First-principles data

triclinic Li4Fe(P3O9)2·4H2O (P-1, #2)
functional: r²SCAN+U
ΔEf: -2.05 eV per atom

tetragonal YMg2In3 (P4/mmm, #123), spin-orbit: if heavy
functional: linear response in r²SCAN
electron-phonon coupling constant: 0.39

GaGeO3 (P-31m)
functional: Boltzmann equation in the hybrid HSE06
coherence fraction κC/κL at room temperature (HSE06, BTE): 1.62 %
κL anisotropy (max/min) at room temperature from the HSE06 phonon BTE: 1.42
κL along the lowest-κL direction (HSE06, 300 K): 20.26 W m⁻¹ K⁻¹
mean frequency-normalised phonon linewidth at room temperature from HSE06 Boltzmann transport: 1.29 %
HSE06-BTE ⟨κl⟩ at room temperature: 25.89 W m⁻¹ K⁻¹

HgBeS2 (I-42d)
functional: HSE06
theoretical minimum direct band gap: 2.49 eV
theoretical band gap in the presence of spin-orbit coupling: 2.49 eV

A15 Nb3Al(111) surface (Pm-3n, #223)
functional: r2SCAN
surface energy per unit area: 2.16 J/m²

rhombohedral La2MgNi9(01-15) surface (R3m, #160)
functional: r2SCAN
surface energy per unit area: 1.57 J/m²

Cs2SiB4O9 (C2)
functional: HSE06
theoretical band gap: 6.44 eV

Zr3TiN4 (R-3m)
functional: r2SCAN
density ρ: 6.86 g/cm3
decomposition energy (negative if stable): 48 meV atom⁻¹
crystal binding energy relative to isolated atoms: 7.01 eV per atom
N(EF): 0.34 per eV per atom

MnFe2Ge3 (Cmmm), (041) surface
functional: r2SCAN
surface energy per unit area: 1.41 J/m²

monoclinic Nb10C7(10-1) surface (C2/m, #12)
functional: r2SCAN
work function φ: 3.85 eV

cubic Gd2O3(111) surface
functional: r2SCAN
IP: 5.37 eV

monoclinic AlV3O9 (C2/c, #15)
functional: r²SCAN+rVV10
bulk modulus B0: 49 GPa

tetragonal Cu2InBSe4 (I-4, #82)
functional: r²SCAN+rVV10
atomic volume: 20.3 Å^3/atom

hexagonal Ba3CaGa3 (P63/mmc, #194)
functional: r2SCAN
bulk modulus B0: 22 GPa

2H-CuCrO2
functional: r²SCAN+U
bulk modulus B0: 170 GPa
expt.: CuCrO2 (3-layer polytype, R-3m): bulk modulus 156 GPa (powder, synchrotron XRD in diamond anvil cell)

trigonal Li3ScBi2 (P-3m1, #164)
functional: r2SCAN
atomic volume: 21.1 Å^3/atom

Y3Te4 (Cmmm)
functional: r2SCAN
rigidity modulus: 29 GPa
E-modulus: 72 GPa

monoclinic Bi5Ru2O12 (C2/m, #12)
functional: r2SCAN
ΔEf: -1.23 eV per atom

rhombohedral Sc2GeI2 (R-3m, #166)
functional: r²SCAN+rVV10
maximum directional lattice thermal conductivity at room temperature from the Boltzmann transport equation with r2SCAN: 8.07 W m⁻¹ K⁻¹

trigonal V6C5
functional: r2SCAN
rigidity modulus: 186 GPa
E-modulus: 447 GPa

Th2SeI2 (R-3m)
functional: r²SCAN+D4
bulk modulus B0: 26 GPa

cubic Li2AuSn (F-43m, #216)
functional: r2SCAN
minimum plasma frequency over polarization directions: 6.81 eV
plasma frequency anisotropy ωp,mid/ωp,max along the principal axes: 1
solar absorptivity of a planar surface: 31 %
visible light transmission (VLT) at 10 nm film thickness: 83 %
LSPR quality factor −ε′/ε″ (λ = 633 nm): 2.78
optical reflectance for 633 nm light: 78 %

BiPO4 (P21/m)
functional: HSE06
theoretical band gap: 5.23 eV
expt.: band gap 4.54 eV (powder, diffuse reflectance)

Fe8In2Sn (C2/m), (40-1) surface
functional: r2SCAN
work function φ: 4.26 eV